Within vdW-DF-cx, wurtzite ZnS (P6_3mc, #186) is found to have an effective mass of electrons of 0.17 m_e. Measurements on it find an electron mass of 0.28 m_e (experimental value quoted from Madelung's 1992 compilation).
Within DFT (PBE), B2 CoAl (Pm-3m, #221) is found to have an electronic DOS in a window of about ±0.2 eV centered on the Fermi energy of 0.429 states/eV per atom.
Li (Im-3m) was studied in DFT (PBEsol), where its lattice parameter a equals 3.426 Å, its ρ_calc equals 0.573 g/cc, its average nearest-neighbor distance equals 2.967 Å, its shortest center-to-vertex distance in the Li coordination polyhedron equals 2.967 Å and its longest center-to-vertex distance in the Li coordination polyhedron equals 2.967 Å. Measurements on Li (Im-3m) find a = 3.491 Å (bcc, 0 K) and a density of 0.534 g/cm³ (specific gravity).
NbGa3 (I4/mmm) (-0.75% biaxial strain in the (001) plane) was studied in DFT (PBEsol), where its ρ(300 K) equals 22 micro-ohm cm.